HSE06+D3(BJ) predicts that Ag substituting for Si in 1T-SiTe2 [P-3m1] (1 in 9) has a density of states within about 0.4 eV of the Fermi level of 0.283 states/eV per atom.

hybrid DFT (HSE06) gives the (110) surface of K2OsBr6 [C2/m] (5.9 Å film) a mean distance to the nearest neighbour of 2.682 Å, a distance between the film's outermost nuclei of 2.992 Å and a shortest distance between two atoms of 2.475 Å.

PET-OMat-S (machine-learned potential) gives a neutral Y vacancy in YTlSeTe [R3m] (28-atom cell, from the pure elements) a formation energy of 6.10 eV.

DFT-PBEsol predicts that the (11-20) face of intermetallic LaNiGa [No. 194] (6.4 Å film) has a work function of 3.49 eV.

DFT (r2SCAN) gives intermetallic Ti2MnIn [No. 123] a volume of 15.9 Å³/atom.

HSE12 gives the (10-10) surface of RuCoCu [P-3m1] (4.5 Å film) (remark: doubtful: the run may have ended in a false, metastable or unconverged electronic or spin state) a density of states within about 0.2 eV of the Fermi level of 0.368 states/eV per atom and a spin polarisation near the Fermi level of 3.66 %.

PET-OMat-S (machine-learned potential) predicts that the neutral P vacancy (site 3 of 7) in In4Ga4P7As [No. 1] (32-atom cell, from the pure elements) has a formation energy of 1.85 eV.

TASK gives GaBiTe2 (gallium bismuth telluride) [No. 166] an electron effective mass of 0.05 m_e.

DFT-PBEsol predicts that the (100) face of orthorhombic BeSiN2 (12.4 Å film) has an ionization potential of 5.82 eV.

DFT (r2SCAN) gives intermetallic Sc3RhPd2Ga3 [No. 189] a computed band gap of 0.00 eV.

DFT (LDA) gives a neutral Mg-on-Se antisite (next to 1 Mg and 3 Sc) in MgYSc4Se8 [R3m] (28-atom cell) a density of states within about 0.4 eV of the Fermi level of 0.631 states/eV per atom.

DFT (r2SCAN) predicts that intermetallic CaNi2In2 [No. 12] has a lattice constant a of 10.26 Å, a lattice constant b of 4.020 Å, a lattice constant c of 5.002 Å, a density of 6.415 g/cm³, a mean distance to the nearest neighbour of 2.587 Å and a β of the conventional cell of 103.7 °.

PBEsol+D3 predicts that Hg substituting for Zn in K2ZnGe2O6 [C2221] (1 in 4) has a computed widest gap near the Fermi level of 2.637 eV and a computed gap between filled and empty levels of 2.637 eV.

hybrid DFT (HSE06) gives an Al substitutional on Ga in intermetallic Y2Ir3Ga [No. 166] (1 in 4) a substitution energy of -0.54 eV.

In experiments on MgMoO4 (C2/m), the optical gap is 4.97 eV (the energy at which the edge's Urbach tails converge, from 100 to 500 K, by optical absorption, on a single crystal). hybrid DFT (HSE06) predicts that a Se substitutional on Mg (site 1 of 2) in β-MgMoO4 (1 in 8) has a computed widest gap near the Fermi level of 2.673 eV and a computed gap between filled and empty levels of 2.673 eV.

r2SCAN+D3(BJ) gives the neutral Ir vacancy (site 1 of 3) in Ir3PtGe4 (iridium platinum germanide) [No. 6] (32-atom cell) a density of states within about 0.4 eV of the Fermi level of 0.299 states/eV per atom.